First-principles data

Within HSE06@PBE, cubic caesium lead iodide (P = 2 GPa) is found to have a theoretical lowest direct bandgap of 1.365 eV.
Experiment gives TaBiBa2O6 (R-3) a band gap of 3.2 eV (film, 40 nm, optical absorption). Within HSE06@PBE, orthorhombic TaBiBa2O6 (space group Pmm2) ((100)-plane biaxial strain: +1.5%) is found to have a theoretical lowest direct bandgap of 3.314 eV.
monoclinic Sc2YN3 (space group C2/m) ((001)-plane biaxial strain: +1.5%) was studied in DFT-PBE (remark: doubtful: the gap is so narrow that the bands may be crossed or inverted), where its theoretical lowest direct bandgap equals 0.756 eV.
Experiment gives HfO2 (monoclinic, P21/c) a smallest direct gap of 5.61 eV (powder, 300 K, diffuse reflectance). Within vdW-DF-C09, anatase hafnium dioxide is found to have a theoretical lowest direct bandgap of 4.562 eV.
Experiment gives unstrained Cd2ZnSe3 (alloy, P63mc) a band gap of 1.99 eV (295 K, photoluminescence). Cd2ZnSe3 (space group I-4m2) (-3% biaxial strain in the (001) plane, other dimensions held) was studied in PBE0@PBE, where its theoretical lowest direct bandgap equals 2.312 eV.
Within HSE06@PBE, orthorhombic Al2GaSb2As (space group Imm2) ((001)-plane biaxial strain: +1%) is found to have a theoretical lowest direct bandgap of 1.152 eV.
Within DFT (LDA), tetragonal PbZnO2 (space group P4mm) (-2% [100] uniaxial strain) is found to have a theoretical lowest direct bandgap of 1.694 eV.
When InF3 (R-3c) is measured, the band gap is 8.2 eV. Within DFT-HSE06, trigonal indium trifluoride (space group P-3m1) is found to have a theoretical lowest direct bandgap of 5.947 eV.
Y2Sc3InN6 (space group P3m1) was studied in B3LYP, where its theoretical lowest direct bandgap equals 2.649 eV.
Within DFT-PBE, orthorhombic Ba2SI2 (space group Ibam) (-3% [010] uniaxial strain) is found to have a theoretical lowest direct bandgap of 2.881 eV.
Within DFT-PBE, TlTaO4 (space group Cmc21) (+1.6% biaxial strain in the (001) plane, other dimensions held) is found to have a theoretical lowest direct bandgap of 0.864 eV.
In the lab, unstrained GeSe2 (P21/c) shows a band gap of 2.5 eV (crystalline). Within DFT-HSE06, cristobalite-like germanium(IV) selenide (space group I-42d) (-0.8% [100] uniaxial strain) is found to have a theoretical lowest direct bandgap of 2.483 eV.
rhombohedral Cr2YLaO6 (space group R3) was studied in DFT-PBE, where its theoretical lowest direct bandgap equals 1.509 eV.
Within r²SCAN+D3(BJ), trigonal ordered Cd0.5Hg0.5S0.5Se0.5 (space group P3m1) (-1.5% [11-20] uniaxial strain) (remark: doubtful: the gap is so narrow that the bands may be crossed or inverted) is found to have a theoretical lowest direct bandgap of 0.127 eV.
monoclinic ordered Mg0.5Cd0.25Zn0.25Te (space group Pm) was studied in HSE06@PBE, where its theoretical lowest direct bandgap equals 2.155 eV.
monoclinic GeSi2N4 (space group Pm) ((100)-plane biaxial strain: -1.2%) was studied in GFN1-xTB (tight binding), where its theoretical lowest direct bandgap equals 4.231 eV.
As measured, unstrained TlBiS2 (R-3m) has a band gap of 0.4 eV. TlBiS2 (space group R-3m) (+1.5% biaxial strain in the (0001) plane) was studied in DFT-PBE, where its theoretical lowest direct bandgap equals 0.437 eV.
Within DFT-PBEsol, monoclinic CdPb4Se3Te2 (space group Cm) is found to have a theoretical lowest direct bandgap of 0.627 eV.
In the lab, GaAs (F-43m) shows a band gap of 1.42 eV (sphalerite, 298 K). Within PBE0, zinc-blende GaAs (space group F-43m) is found to have a theoretical lowest direct bandgap of 1.274 eV.
rhombohedral ordered Cs0.75Rb0.25Cl0.25I0.75 (space group R-3m) ((10-10)-plane biaxial strain: -2%) was studied in HSE06@PBE, where its theoretical lowest direct bandgap equals 4.699 eV.
Within DFT-r2SCAN, rhombohedral ordered In0.5Al0.5P0.5Sb0.5 (space group R3m) ((0001) biaxial strain, ε∥ = +2%, ε⊥ = 0) is found to have a theoretical lowest direct bandgap of 0.341 eV.
Within PBE0@PBE, HfZrGe2O8 (space group I-4) (at 10 GPa) is found to have a theoretical lowest direct bandgap of 6.942 eV.
A sheet of CuTe2Cl (+2.4% biaxial strain in its plane) was studied in HSE06+D3(BJ), where its theoretical lowest direct bandgap equals 2.156 eV.
Within DFT-HSE06, rhombohedral Cu3NaO2 (space group R-3m) (P = 10 GPa) is found to have a theoretical lowest direct bandgap of 2.879 eV.
Within DFT-PBE, orthorhombic TiHfLaKO6 (space group Pmm2) ((100)-plane biaxial strain: +1.2%) is found to have a theoretical lowest direct bandgap of 2.680 eV.
monoclinic WCu2Na2O6 (space group C2/m) was studied in DFT-PBEsol, where its theoretical lowest direct bandgap equals 0.860 eV.
Within HSE06@PBE, orthorhombic AlInCdO4 (space group Imma) ((001)-plane biaxial strain: +2.4%) is found to have a theoretical lowest direct bandgap of 2.661 eV.
Within HSE06@PBE, MgCdCa2O4 (space group P3m1) is found to have a theoretical lowest direct bandgap of 2.725 eV.
ScBiAl2O6 (space group R3) (-0.8% uniaxial strain along [0001]) was studied in PBE0 (remark: doubtful: the step to a band edge, which was taken from another method's bands, may not hold here), where its theoretical lowest direct bandgap equals 5.056 eV.
tetragonal ordered Mo0.5W0.5O3 (space group P4mm) was studied in HSE06@PBE, where its theoretical lowest direct bandgap equals 1.820 eV.
rock-salt magnesium monosulfide ((001)-plane biaxial strain: -1%) was studied in GW (G0W0@PBEsol), where its theoretical lowest direct bandgap equals 5.272 eV.
Measurements on ZnSe0.5Te0.5 (alloy, F-43m) at ambient pressure find a band gap of 2.12 eV. trigonal ordered ZnSe0.5Te0.5 (space group P3m1) (P = 4 GPa) was studied in HSE06@PBE, where its theoretical lowest direct bandgap equals 1.503 eV.